Cu₂Hf₄O (space group Fd3̄m) by r2SCAN meta-GGA => site moments (Cu) 0.05 μB
CrNpO₆Ra₂ (space group Fm3̄m) by r2SCAN+U => site moments (Cr) 2.49 μB, site moments (Np) -1.81 μB
NbNi8RhAl2 (space group P4/mmm) by r2SCAN meta-GGA => unscreened plasma energy of free electrons 2.69 eV, least unscreened plasma energy over polarisations 2.49 eV, lowest plasmon 13.04 eV, plasmonic quality −ε1/ε2 at 633 nm 0.27, sunlight absorbed by an opaque piece 35 %, daylight through a 10 nm film 15 %
TlSn2VCl8 (space group P-1) by r2SCAN+U+rVV10 => energy above hull 45 meV/atom, density 4.02 g/cm³, formation energy with spin-orbit coupling -1.232 eV/atom
Pd₆PtZn (space group P4/mmm) by r2SCAN meta-GGA => unscreened plasma energy of free electrons 5.11 eV, least unscreened plasma energy over polarisations 5.03 eV, lowest plasmon 22.82 eV, plasmonic quality −ε1/ε2 at 633 nm 0.81, sunlight absorbed by an opaque piece 28 %, daylight through a 10 nm film 24 %
Ti2Ga5 (space group P4/mbm) by r2SCAN meta-GGA => shear modulus 71.8 GPa, Young's modulus 175 GPa, Poisson ratio 0.22, density 6.41 g/cm³, hydrostatic bulk modulus 104 GPa, universal anisotropy index 0.16
C8H10CuN4O6 (space group P-1) by HSE06 hybrid DFT => sizes of the largest moments within atomic spheres (Cu) 0.76 μB
InSb₃Sn₂ (space group I4/mmm) by r2SCAN+rVV10 => plasma frequency 7.34 eV, rms Fermi velocity 10.7 ×10⁵ m/s, resistivity times mean free path 10.8 ×10⁻¹⁶ Ω m², lowest plasma frequency 7.19 eV, highest plasma frequency 7.41 eV, resistivity times mean free path along best axis 10.3 ×10⁻¹⁶ Ω m²
GeO₃Ra (space group P2₁2₁2₁) by r2SCAN meta-GGA => mean Bader charge (Ra) 1.69 e, mean Bader charge (Ge) 2.40 e, mean Bader charge (O) -1.36 e
C₃H₆N₄O (space group P2₁/c) by r2SCAN+rVV10 => volume 8.8 Å³/atom; vs experiment: volume = 9.53 Å³/atom (292 K, diffraction)
K₂Na₂O₄Th (space group C2/m) by r2SCAN meta-GGA => energy above hull 11 meV/atom, cohesive energy 4.67 eV/atom, density 4.17 g/cm³, formation energy with spin-orbit coupling -2.317 eV/atom
NaPdAlF6 (space group P-31c) by r2SCAN meta-GGA => computed least direct gap 2.74 eV